According to RPA@r2SCAN, Al4CuRh3 in P4/mmm has a formation energy of -0.88 eV/atom.
According to rVV10, ZrSe2Cl2 in P-1 (remark: doubtful) has a hole mass (harmonic mean over directions) of 1.847 m_e.
According to PET-OMat-S (machine-learned potential), Y2Se3 in C2/m (-3% biaxial strain in the (001) plane) (remark: without LO-TO splitting) has a highest zone-center phonon frequency of 226 cm-1.
At the DFT-r2SCAN level, Fe8Co2GaSn in I4/mmm shows a lattice constant a of 4.241 Å, a lattice constant c of 16.71 Å, a density of 8.321 g/cm³ and a mean distance to the nearest neighbour of 2.510 Å.
At the DFT-r2SCAN level, Zn2NaKP2 in P4mm shows a volume of 21.1 Å³/atom.
According to DFT-PBEsol, AuRb3SeS in R3c has a shear modulus (Hill average) of 7.16 GPa, a Young's modulus (Hill average) of 19.00 GPa, an elastic constant C11 of 26.77 GPa, an elastic constant C12 of 13.50 GPa and an elastic constant C13 of 12.84 GPa.
At the DFT-HSE06 level, Pd2Ta in Immm (-1.5% axial strain in the [001] direction) shows a calculated band gap of 0.00 eV.
According to DFT-PBEsol, Fe4NbSc in F-43m has a calculated band gap of 0.00 eV.
At the DFT-PBEsol level, TiNa3KS4 in P-43m shows a bulk modulus of 16 GPa.
At the DFT-PBEsol level, WAlS4 in Cmmm (+5.4% shear strain between [100] and [001]) shows a calculated band gap of 0.00 eV.
According to DFT-HSE06, Ga2AlAg3O6 in C2/m has a calculated band gap of 2.35 eV.
At the optB88-vdW level, Zr4PdAg in Cmmm shows a calculated band gap of 0.00 eV.
According to DFT (LDA), 3R-MoS2 in R3m ([1-100]–[0001] shear strain: +3.6%) (remark: without LO-TO splitting) has a highest zone-center phonon frequency of 470 cm-1. Measurements on unstrained MoS2 (P63/mmc) find a highest zone-centre phonon of 470 cm⁻¹ (300 K, infrared reflectivity).
According to DFT-PBEsol, AlInScHf in I4/mmm has a density of states within about 0.2 eV of the Fermi level of 0.945 states/eV per atom, a shear modulus (Hill average) of 49.71 GPa, a Young's modulus (Hill average) of 126.8 GPa, an elastic constant C11 of 152.8 GPa, an elastic constant C12 of 48.13 GPa and an elastic constant C13 of 75.84 GPa.
According to PBEsol+DMFT, IrMoSi in Imma has a largest lasting moment of a d shell in the paramagnet of 0.098 μB, a largest instantaneous moment of a d shell of 1.742 μB and a mass enhancement of the quasiparticles of 1.080.
According to SOGGA, Y2B in R-3m has a lowest optical phonon at the zone centre (negative if imaginary) of 113.0 cm⁻¹.
At the r2SCAN+SOC level, BaSr3Co2Pd2N2 in Fmmm (-0.5% biaxial strain in the (010) plane) shows a density of states within about 0.2 eV of the Fermi level of 0.399 states/eV per atom, an energy relative to the unstrained cell of 0.685 meV/atom and a mean in-plane stress, positive in tension of -1.046 GPa.
According to DFT-HSE06, AuPd2RhMg4 in R-3m has a calculated band gap of 0.00 eV.
At the DFT-PBEsol level, Ga6ZnCa in P4/mmm shows a formation energy of -0.14 eV/atom.
At the DFT (LDA) level, In4Ni3Co in Im-3m (remark: doubtful) shows a formation energy of -0.11 eV/atom.
According to DFT-r2SCAN, Mo2V3 in I4/mmm has a resistivity from phonons at 300 K (in the basal plane) of 12.00 μΩ cm, a resistivity from phonons at 300 K (along c) of 18.44 μΩ cm, an electron-phonon coupling constant λ of 0.763 and an electrons' mean free path at 300 K of 5.047 nm.
At the PBEsol+DMFT level, Ba2RuRhGe2 in P-4m2 (+1% uniaxial strain along [100], other dimensions held) shows a largest lasting moment of a d shell in the paramagnet of 0.079 μB, a largest instantaneous moment of a d shell of 1.431 μB and a mass enhancement of the quasiparticles of 1.042.
According to DFT-PBEsol, TiNiSi in P63mc (remark: doubtful) has a phonon-limited resistivity at 300 K of 36.8 μΩ cm.
At the rMS-RPBEl level, Yb2AgPtSb2 in P-4m2 (remark: doubtful) shows a density of states within about 0.4 eV of the Fermi level of 0.419 states/eV per atom.
According to mBEEF, MgCu2SiS4 in I-42m (+0.75% biaxial strain in the (001) plane) has an energy relative to the unstrained cell of 0.476 meV/atom and a mean in-plane stress, positive in tension of 0.958 GPa.
At the DFT-PBEsol level, In2NP in P3m1 (at 0.5 GPa) (remark: without LO-TO splitting) shows a highest zone-center phonon frequency of 526 cm-1.
According to r2SCAN+D3(BJ)-ATM, LiPd2Ca2 in Immm has a formation energy of -0.61 eV/atom.
According to r2SCAN+rVV10, Cu3Au-type Ni3Mn (-1% axial strain in the [001] direction) has a volume of 11.0 Å³/atom. As measured, unstrained Ni3Mn (Pm-3m) has a volume of 11.60 Å³/atom (diffraction).
At the HSE12 level, WHf3O8 in Immm shows a volume of 12.3 Å³/atom.
At the DFT-PBEsol level, Zn3Be2SSe4 in R3m (at 2 gigapascals) shows a volume of 19.0 Å³/atom.
At the DFT-r2SCAN level, VAgZnO4 in I-4 (remark: doubtful) shows a hole mass (harmonic mean over directions) of 2.029 m_e.
At the vdW-DF2 level, Zn2Si in Fm-3m shows an elastic constant C44 of 15.21 GPa, a Poisson's ratio (Hill average) of 0.359, a longitudinal speed of sound in a polycrystal of 3.642 km/s, a transverse speed of sound in a polycrystal of 1.706 km/s and an elastic Debye temperature of 213.2 K.